{"compound": "CdCl2-type CoCl2", "space_group": "R-3m", "experiment": "optical gap 3.35 eV (single crystal, charge-transfer absorption edge)", "method": "HSE06", "calculated minimum direct band gap [eV]": 4.19}
{"compound": "antimonselite (Sb2Se3)", "experiment": "smallest direct gap 1.17 eV (orthorhombic, 298 K)", "method": "HSE06", "calculated minimum direct band gap [eV]": 1.43}
{"compound": "KPd3Br7", "space_group": "R3", "method": "HSE06", "calculated minimum direct band gap [eV]": 2.15}
{"compound": "CsBiKrF6", "space_group": "F-43m", "method": "HSE06", "calculated minimum direct band gap [eV]": 4.91}
{"compound": "PdSnF8", "space_group": "#44", "method": "HSE06", "calculated minimum direct band gap [eV]": 3.30, "volumetric mass density [g/cm3]": 4.64}
{"compound": "BeMoO4", "space_group": "#20", "method": "r2SCAN", "calculated minimum direct band gap [eV]": 4.45}
{"compound": "Ba2BiVO6", "space_group": "Cmc21", "method": "HSE06", "calculated minimum direct band gap [eV]": 4.03}
{"compound": "Lu4B2O9", "space_group": "P21/m", "method": "HSE06", "calculated minimum direct band gap [eV]": 6.14, "volumetric mass density [g/cm3]": 7.95, "decomposition energy (negative if stable) [meV per atom]": 48}
{"compound": "CuCo2O4", "space_group": "#141", "experiment": "CuCo2O4 (spinel, Fd-3m): optical gap 1.38 eV (powder, direct transition, 32 nm crystallites, diffuse reflectance)", "method": "r2SCAN", "calculated minimum direct band gap [eV]": 0.34}
{"compound": "KCuO", "space_group": "#139", "method": "HSE06", "calculated minimum direct band gap [eV]": 2.95}
{"compound": "K2Fe(SO4)F2", "space_group": "#11", "method": "r2SCAN+U", "calculated minimum direct band gap [eV]": 3.52}
{"compound": "KBS2O8", "space_group": "#1", "method": "HSE06", "calculated minimum direct band gap [eV]": 7.96, "volumetric mass density [g/cm3]": 2.46, "decomposition energy (negative if stable) [meV per atom]": 51}
{"compound": "LiMgAlF6", "space_group": "P42nm", "method": "HSE06", "calculated minimum direct band gap [eV]": 10.09}
{"compound": "GdCuOSe", "space_group": "#129", "method": "r2SCAN", "calculated minimum direct band gap [eV]": 1.76}
{"compound": "MnU2O6", "space_group": "#71", "method": "r2SCAN+U", "calculated minimum direct band gap [eV]": 0.62}
{"compound": "HoScO3", "space_group": "#63", "experiment": "HoScO3 (Pnma): band gap 5.95 eV (film, ellipsometry)", "method": "HSE06", "remark": "4f levels left out", "calculated minimum direct band gap [eV]": 4.19}
{"compound": "CaZn2Sb2", "space_group": "#164", "experiment": "band gap 0.26 eV (polycrystal, thermal gap from the Seebeck maximum)", "method": "HSE06", "calculated minimum direct band gap [eV]": 0.51}
{"compound": "YCuCl4", "space_group": "#7", "method": "HSE06", "calculated minimum direct band gap [eV]": 4.34}
{"compound": "BeF2", "space_group": "#15", "method": "HSE06", "calculated minimum direct band gap [eV]": 10.97}
{"compound": "La3ThPSe5", "space_group": "#11", "method": "HSE06", "calculated minimum direct band gap [eV]": 0.71}
{"compound": "K4Cu3Cl8", "space_group": "#65", "method": "r2SCAN+rVV10", "calculated minimum direct band gap [eV]": 0.12}
{"compound": "Li2Ca3Zn2As4", "space_group": "#164", "method": "HSE06", "calculated minimum direct band gap [eV]": 0.97}
{"compound": "CsLiHg2S3", "space_group": "#17", "method": "HSE06", "calculated minimum direct band gap [eV]": 1.72}
{"compound": "MnBr2", "space_group": "#2", "experiment": "MnBr2 (P-3m1): band gap 4.4 eV (film, 1 layer, 1.7 K, scanning tunnelling spectroscopy)", "method": "r2SCAN+U", "calculated minimum direct band gap [eV]": 3.82}